DFT results

formula & symmetry & system & functional & remark & calculated E$_g$ (direct) [eV] & experiment \\
\hline
ordered CdS$_{0.5}$Te$_{0.5}$ & R3m, No. 160 & - & DFT (PBE) & doubtful: the gap is so narrow that the bands may be crossed or inverted & 0.039 & - \\
GaAl2P2Sb & Cm & - & HSE06@PBE & - & 1.400 & - \\
thallium(I) hexafluorosilicate (Tl$_2$SiF$_6$) & Fm-3m, No. 225 & - & HSE06@PBE & - & 6.018 & - \\
tetragonal TlInSe2 & I4/mcm & - & HSE06@PBE & - & 1.127 & smallest direct gap 1.36 eV (TlSe type, single crystal, forbidden direct transition, extrapolated to zero pressure, optical absorption) \\
wurtzite cadmium(II) sulfide & P6$_3$mc, No. 186 & - & DFT-LDA & - & 1.028 & band gap 2.5 eV (wurtzite) \\
Be2C & Fm-3m & -3% biaxial strain in the (001) plane & GW (G0W0 from PBE) & - & 5.161 & - \\
InAlSb2 & R3m & - & DFT (r2SCAN) & - & 0.935 & - \\
potassium tetrabromopalladate (K$_2$PdBr$_4$) & P4/mmm, No. 123 & uniaxial strain ∥ [001]: +1% & WC & - & 1.213 & unstrained K2PdBr4 (P4/mmm): optical gap 1.82 eV (single crystal, 8 K, optical absorption) \\